Calculated properties

WC predicts that an atomically thin sheet of TiPtSe₂Te₂ (uniaxially strained by +4% along a shortest lattice vector) has a density of states N(E) averaged over approximately EF ± 0.2 eV of 0.260 states/eV per atom, an energy relative to the unstrained structure of 6.728 meV per atom and a uniaxial membrane stress (negative in compression) of 1.830 N/m.
r2SCAN predicts that orthorhombic Ba₂FeVO₆ (Pmm2) (under biaxial strain of -4.5% in the (100) plane) has a density of states N(E) averaged over approximately EF ± 0.2 eV of 0.194 states/eV per atom, a spin polarization P close to the Fermi level of -17.84 % and a maximum local spin moment of 3.403 μ_B.
PBE gives rock-salt hafnium mononitride (under biaxial strain of -1.5% in the (001) plane) a density of states N(E) averaged over approximately EF ± 0.2 eV of 0.303 states/eV per atom, a mean carrier speed at the Fermi energy of 10.83 10⁵ m/s, an energy relative to the unstrained structure of 11.61 meV per atom and a direction-averaged in-plane stress σip (positive for tension) of -11.35 GPa.
PBE predicts that Ca3Ce3Sn2 (Pmmm) has a density of states N(E) averaged over approximately EF ± 0.2 eV of 2.219 states/eV per atom, a spin polarization P close to the Fermi level of 52.57 % and a maximum local spin moment of 1.058 μ_B.
PBEsol predicts that Lu2RuFeSi2 (P-4m2) has a density of states N(E) averaged over approximately EF ± 0.2 eV of 0.730 states/eV per atom.
PBE predicts that hexagonal LaZn₂ (P6/mmm) (under 3 GPa pressure) has a density of states N(E) averaged over approximately EF ± 0.2 eV of 0.729 states/eV per atom and a mean carrier speed at the Fermi energy of 4.477 10⁵ m/s.
PBEsol predicts that FeB-type YNi (under 10 GPa pressure) has a density of states N(E) averaged over approximately EF ± 0.2 eV of 0.666 states/eV per atom.
RPBE predicts that B1 cadmium(II) selenide (remark: doubtful) has a density of states N(E) averaged over approximately EF ± 0.2 eV of 0.160 states/eV per atom.
PBE gives cubic HfRh₃ (Pm-3m) a density of states N(E) averaged over approximately EF ± 0.2 eV of 0.857 states/eV per atom and a mean carrier speed at the Fermi energy of 4.400 10⁵ m/s.
PBE+rVV10L gives orthorhombic PtNiGe₂ (Pmn2₁) a density of states N(E) averaged over approximately EF ± 0.2 eV of 0.314 states/eV per atom.
LDA gives tetragonal Pt₂LiZn (P4/mmm) a density of states N(E) averaged over approximately EF ± 0.2 eV of 0.232 states/eV per atom and a mean carrier speed at the Fermi energy of 8.427 10⁵ m/s.
PBEsol predicts that rhombohedral Fe₂CoMn (R3m) (remark: doubtful) has a density of states N(E) averaged over approximately EF ± 0.2 eV of 1.405 states/eV per atom, a mean carrier speed at the Fermi energy of 2.451 10⁵ m/s, a spin polarization P close to the Fermi level of -7.53 % and a maximum local spin moment of 2.269 μ_B.
r2SCAN predicts that tetragonal La₂SbO₂ (I4/mmm) (lattice fixed to that of La₂BiO₂) has a density of states N(E) averaged over approximately EF ± 0.2 eV of 0.169 states/eV per atom.
PBEsol gives tetragonal CoPtCu₂ (P4mm) a density of states N(E) averaged over approximately EF ± 0.2 eV of 0.671 states/eV per atom, a mean carrier speed at the Fermi energy of 3.596 10⁵ m/s, a spin polarization P close to the Fermi level of -41.41 %, a maximum local spin moment of 1.642 μ_B, a direction-averaged Drude plasma frequency of 5.524 eV and a ħω_p,ab of 5.664 eV.
WC gives orthorhombic iron monoboride (FeB) (Pnma) a density of states N(E) averaged over approximately EF ± 0.2 eV of 0.751 states/eV per atom, a spin polarization P close to the Fermi level of -69.98 % and a maximum local spin moment of 1.261 μ_B. As measured, it has an ordered moment of 1.1 μB (for Fe, 4 K, magnetisation).
r2SCAN gives elemental silver (Ag) a density of states N(E) averaged over approximately EF ± 0.2 eV of 0.258 states/eV per atom, a mean carrier speed at the Fermi energy of 14.68 10⁵ m/s, a modulus of rigidity (Hill average) of 29.77 GPa, a Hill-averaged Young's modulus of 81.58 GPa, a c11 of 125.7 GPa and a c12 of 94.04 GPa. In the lab, it shows a shear modulus of 30 GPa (bulk), a Young's modulus of 76 GPa (fcc, annealed), a C11 of 124 GPa (single crystal, 300 K) and a C12 of 93.4 GPa (fcc, 298 K).